Calculated properties

[r2SCAN meta-GGA] Nb6Pt3CuNi2 [C2/m], at 5 GPa (remark: without LO-TO splitting): highest optical phonon frequency at Γ = 278 1/cm
[PET-OMat-S (machine-learned potential)] NbIrCo2 [P4/mmm], +1.6% biaxial strain in the (110) plane, other dimensions held (remark: without LO-TO splitting): highest optical phonon frequency at Γ = 209 1/cm
[DFT (PBEsol)] La3Y3Bi3Te2Se [Cm], at 3 GPa (remark: without LO-TO splitting): highest optical phonon frequency at Γ = 177 1/cm
[r2SCAN meta-GGA] CdLaYAl [F-43m], on the lattice of MgLaYAl (remark: without LO-TO splitting): highest optical phonon frequency at Γ = 201 1/cm
[DFT-LDA] GeBi2Te4 [R-3m] (remark: without LO-TO splitting): highest optical phonon frequency at Γ = 153 1/cm; vs experiment: highest zone-centre phonon = 152 cm⁻¹ (single crystal, 300 K, Raman scattering)
[rVV10] beta-krypton difluoride [P42/mnm], at 1 GPa (remark: without LO-TO splitting): highest optical phonon frequency at Γ = 500 1/cm
[DFT-LDA] GeSc2Te4 [R-3m], +1% biaxial strain in the (0001) plane (remark: without LO-TO splitting): highest optical phonon frequency at Γ = 247 1/cm
[HSE06 hybrid DFT] Ru3CN2 [Amm2], on the lattice of Ta3CN2 (remark: without LO-TO splitting): highest optical phonon frequency at Γ = 701 1/cm
[rVV10] Pb3Bi2Se6 [R-3m] (remark: without LO-TO splitting): highest optical phonon frequency at Γ = 159 1/cm
[HSE06 hybrid DFT] Hf2V3Pt [R-3m], +1.5% uniaxial strain along [0001] (remark: without LO-TO splitting): highest optical phonon frequency at Γ = 310 1/cm
[DFT (PBEsol)] Cr3Co4Zn [R-3m] (remark: without LO-TO splitting): highest optical phonon frequency at Γ = 277 1/cm
[r2SCAN meta-GGA] Sc6O [P-31m], -1.5% uniaxial strain along [0001] (remark: without LO-TO splitting): highest optical phonon frequency at Γ = 364 1/cm